## hexagonal ZnTe (zinc telluride) in P6_222, #180
PBE+D3(BJ) results
volume: 25.2 Å³ per atom
experimental value: ZnTe (F-43m): volume 28.22 Å³/atom (diffraction)

## zinc-blende ZnS in F-43m, #216
DFT-PBEsol results
bulk modulus: 80 GPa
experimental value: bulk modulus 77.1 GPa (sphalerite, 298 K, adiabatic, from single-crystal constants)

## rhombohedral InGaPAs in R3m, #160
DFT-HSE06 results
computed smallest direct gap: 0.867 eV

## tetragonal YGa2AlN4 in P-42m, #111
HSE06@PBE results
computed smallest direct gap: 3.401 eV

## tetragonal KLaHf2O6 in P4/mmm, #123
r²SCAN+D3(BJ)-ATM results
elastic constant C33: 376.9 GPa
elastic constant C44: 80.01 GPa
Poisson's ratio (Hill average): 0.267
longitudinal speed of sound in a polycrystal: 6.415 km/s
transverse speed of sound in a polycrystal: 3.615 km/s
elastic Debye temperature: 499.7 K

## ZrSSe, 2D sheet, -1.5% biaxial strain in its plane
DFT-PBEsol results
electron effective mass: 0.34 electron masses

## cubic Cs2NaAlCl6 in Fm-3m, #225, -2% biaxial strain in the (001) plane
PBE+D3(BJ) results
computed band gap: 4.14 eV

## monoclinic CaZrCo4Si4 in C2/m, #12, -2.25% uniaxial strain along [010]
DFT-PBEsol results
energy relative to the unstrained cell: 4.687 meV/atom
uniaxial stress, positive in tension: -4.562 GPa

## trigonal Pb2MgS2Se in P3m1, #156, on the lattice of Pb2CdS2Se
PET-OMAD-S (machine-learned potential) results
remark: without LO-TO splitting
highest zone-center phonon: 268 cm⁻¹

## tetragonal AgCuMn2Sb2 in P-4m2, #115
DFT-PBEsol results
magnetic moment: 0.00 μB per atom

## CaGa2PbO6 in R-3, at 3 GPa
DFT-HSE06 results
computed smallest direct gap: 3.935 eV

## cubic Ba4Bi3 in I-43d, #220
DFT (LDA) results
remark: doubtful: it includes the strain energy of another functional's geometry
formation energy: -0.98 eV per atom

## rhombohedral NaBiTi2O6 (sodium bismuth titanate) in R3, #146, -0.8% uniaxial strain along [0001]
DFT-r2SCAN results
static dielectric constant: 82.9
experimental value: unstrained Bi0.5Na0.5TiO3 (alloy, rhombohedral perovskite, R3c): static permittivity 525 (ceramic, at 1 MHz)

## trigonal ordered Ga0.625Al0.375Se in P3m1, #156, -2% biaxial strain in the (0001) plane
PET-OMat-S+D3(BJ) (machine-learned potential) results
energy relative to the unstrained cell: 7.467 meV/atom
mean in-plane stress, positive in tension: -2.561 GPa

## tetragonal Cu2TlInSe4 in I-4, #82, +1.2% uniaxial strain along [001]
DFT-PBE results
energy relative to the unstrained cell: 0.368 meV/atom
uniaxial stress, positive in tension: 0.418 GPa

## monoclinic ordered MoS0.75Te1.25 in Cm, #8, -3.6% uniaxial strain along [010]
rVV10 results
electron effective mass: 0.61 electron masses

## Zr4CBi4 in I4/mmm
DFT-PBE results
density of states within about 0.2 eV of the Fermi level: 0.980 states/eV per atom

## rhombohedral NaYF4 (sodium yttrium fluoride) in R-3m, #166
DFT-PBE results
formation energy: -3.65 eV per atom
experimental value: NaYF4 (alloy, P-6): formation enthalpy -2311 kJ/mol, or -3.992 eV/atom (298 K, oxide melt solution calorimetry)

## MoReTe4 in P-6m2
r²SCAN+rVV10 results
density of states within about 0.2 eV of the Fermi level: 0.318 states/eV per atom
spin polarisation near the Fermi level: 78.26 %
largest spin moment on one atom: 1.002 μB

## Ga4As3Sb in R3m, -2.4% biaxial strain in the (0001) plane
PET-OMAD-S (machine-learned potential) results
volume: 23.3 Å³ per atom

## β-quartz silica, -3% biaxial strain in the (0001) plane, other dimensions held
PBE+D3(BJ) results
energy relative to the unstrained cell: 19.86 meV/atom
mean in-plane stress, positive in tension: -8.053 GPa

## trigonal CrSeTe in P3m1, #156, +0.75% shear strain between [0001] and [11-20]
DFT-PBEsol results
density of states within about 0.2 eV of the Fermi level: 0.521 states/eV per atom
mean Fermi velocity: 4.372 10⁵ m/s
spin polarisation near the Fermi level: 55.35 %
largest spin moment on one atom: 2.460 μB

## trigonal ordered CdS0.875Se0.125 in P3m1, #156
PBE+D3 results
electron effective mass: 0.12 electron masses

## BiSbI6, 2D sheet, -1% uniaxial strain along a shortest lattice vector
DFT-HSE06 results
electron affinity: 3.92 eV

## monoclinic CoNi2Cu in P2/m, #10, -2.4% uniaxial strain along [010], other dimensions held
DFT-PBEsol results
density of states within about 0.2 eV of the Fermi level: 1.274 states/eV per atom
mean Fermi velocity: 2.436 10⁵ m/s
spin polarisation near the Fermi level: -70.60 %
largest spin moment on one atom: 1.601 μB
energy relative to the unstrained cell: 7.973 meV/atom
uniaxial stress, positive in tension: -10.34 GPa

## NaCl-type rubidium bromide
GW (G0W0@PBE) results
computed smallest direct gap: 6.853 eV
experimental value: band gap 7.51 eV (NaCl structure)

## rock-salt rubidium iodide
PET-OMat-S (machine-learned potential) results
volume: 52.6 Å³ per atom
experimental value: volume 49.47 Å³/atom (diffraction)

## trigonal HfMoN in P3m1, #156
DFT-PBEsol results
volume: 13.4 Å³ per atom

## trigonal AgCuAl in P3m1, #156, at 3 GPa
PET-OMat-S (machine-learned potential) results
lowest optical phonon at the zone centre (negative if imaginary): 93.32 cm⁻¹

## tetragonal Ca2MnCuO6 in P4/mmm, #123
PET-OMat-S (machine-learned potential) results
elastic constant C44: 57.85 GPa

## tetragonal perovskite barium titanate
DFT-PBEsol results
remark: doubtful: it includes the strain energy of another functional's geometry
energy relative to the Pm-3m structure: -3.11 meV/atom

## ZrTi2SnS8 in P2
rev-vdW-DF2 results
density: 3.725 g/cm³
mean distance to the nearest neighbour: 2.460 Å
lattice constant a: 5.745 Å
lattice constant b: 7.134 Å
lattice constant c: 6.116 Å
β of the conventional cell: 90.38 °